First-principles data

InGeTe3 in No. 148 / HSE06+D3 / net magnetization 0.00 μB per atom
ThBN in No. 63 / r²SCAN+rVV10 / atomic volume 13.4 A^3/atom
Nb2NS2 in No. 164, wavelength: 633, thickness: 10 / r²SCAN, for the best-conducting or the mean polarisation / lowest plasmon excitation energy (polarization-averaged or polarized along the best-conducting direction) 8.36 eV
NaUVO6 in No. 63 / derived from perturbation theory for the dielectric response (r²SCAN) / refractive index for light polarised along the slowest principal axis 2.16 / largest principal value of Z*(V) 8.45 e
demicheleite-(Br) (bismuth sulfobromide) / r²SCAN+D4 / atomic volume 27.8 A^3/atom; vs experiment: volume 26.00 Å³/atom (diffraction)
Ge2TeI2 in No. 166 / r²SCAN+D4 / D_calc 5.44 g/cc / E_compound − E_competing phases 38 meV/atom
MgTaNbO6 in No. 14 / r2SCAN meta-GGA / atomic volume 11.3 A^3/atom
LiNi3O4 in No. 221 / a learned potential, quasi-harmonic to first order, on a structure that the potential relaxed and DFT didn't / coefficient of linear thermal expansion parallel to c at 300 K (machine learning force field) 11.4 10⁻⁶/K
NaSnF3 (sodium trifluorostannate) in No. 186 / r²SCAN, for one domain at 0 K / absolute value of the piezoelectric charge constant d_33 along the c axis 12.5 pC/N
WO2 (tungsten dioxide) in No. 194, temperature: 300 / Boltzmann equation in PET-MAD, on a structure that the potential relaxed and DFT didn't / mean phonon thermal conductivity κ_ph at 300 K from the Peierls-Boltzmann equation with a learned interatomic potential 87.83 W/mK / mean phonon thermal conductivity κ_ph at 300 K for isotopically pure material (Boltzmann transport, machine-learned force field) 89.76 W/mK / mean ratio of phonon linewidth to phonon frequency at 300 K from the Boltzmann equation with MLIP force constants 0.6 % / coherence fraction κ_C/κ_L at 300 K (MLIP, BTE) 0.0 % / relative weight of the four-phonon channel in the scattering of phonons that carry heat, from MLIP-based Boltzmann transport at 300 K 3 % / phonon mean free path at which the normalized cumulative κ_L reaches 0.5 (BTE with an MLFF, T = 300 K) 224.1 nm
YRh2Zn3 in No. 28, element: Y / r²SCAN, harmonic / lowest zone-centre optical mode frequency calculated with r2SCAN (negative if imaginary) 39 cm-1 / ω_max(Γ) (r2SCAN, no LO-TO splitting) 274 cm-1 / min. cell-doubling phonon freq. (r2SCAN, imaginary as negative) 26 cm-1 / most negative vibrational frequency with the r2SCAN meta-GGA (0 if all frequencies are real) 0 cm-1 / highest r2SCAN phonon frequency 301 cm-1 / first moment of the normalized r2SCAN phonon density of states 149 cm-1
BaPbSi2O6 in No. 225 / HSE06 hybrid DFT (remark: without LO-TO splitting) / maximum zone-center phonon frequency (no LO-TO splitting) 737 cm-1